First-principles data

r2SCAN+D3(BJ) predicts that trigonal dimagnesium silicate (Mg$_2$SiO$_4$) in #164 (+3% equibiaxial strain in (10$\bar{1}$0)) has a lowest q = 0 optical phonon frequency ν$_{opt}$ (minus sign if imaginary) of 143.5 cm-1.
HSE gives cinnabar mercury(II) telluride (+2.25% equibiaxial strain in (0001)) a computed bandgap of 0.71 eV. When unstrained HgTe (F-43m) is measured, the band gap is 0 eV (a semimetal, at an unstated temperature).
GGA-PBEsol predicts that orthorhombic Ni$_3$RuSi$_8$ in #65 (+1% equibiaxial strain in (001)) has a density of states N(E) averaged over approximately E$_F$ ± 0.4 eV of 0.245 states/eV per atom, an E$_{strained}$ − E$_{unstrained}$ of 2.165 meV per atom and an average in-plane stress (tensile positive) of 2.601 GPa.
LDA gives TiO2 in P42/nmc (on the lattice of HfO2) (remark: without LO-TO splitting) a highest Γ-point phonon frequency of 589 cm-1. In experiments on unstrained TiO2 (rutile, P42/mnm), the highest zone-centre phonon is 826 cm⁻¹ (B2g, highest Raman-active mode).
Stillinger-Weber (force field) predicts that orthorhombic ordered Cd$_{0.8}$Hg$_{0.2}$S in #44 has a lowest q = 0 optical phonon frequency ν$_{opt}$ (minus sign if imaginary) of 66.08 cm-1.
PET-MAD-S 1.6 (machine-learned potential) predicts that cubic zirconium(IV) oxide in #225 (remark: without LO-TO splitting) has a highest Γ-point phonon frequency of 576 cm-1. As measured, ZrO2 (monoclinic, P21/c) has a highest zone-centre phonon of 753 cm⁻¹ (powder, Raman spectroscopy).
GGA-PBEsol predicts that orthorhombic Co$_3$PtSi$_4$ in #38 (+1.5% equibiaxial strain in (010)) has a computed bandgap of 0.00 eV.
LDA predicts that fluorite-type AuGa$_2$ has a density of states N(E) averaged over approximately E$_F$ ± 0.2 eV of 0.302 states/eV per atom, a Fermi velocity averaged over the Fermi surface of 11.54 10⁵ m/s, a Hill-averaged shear modulus G$_H$ of 17.07 GPa, a Young's modulus E in the Hill approximation of 48.36 GPa, a c$_{11}$ of 109.8 GPa and a c$_{12}$ of 89.36 GPa.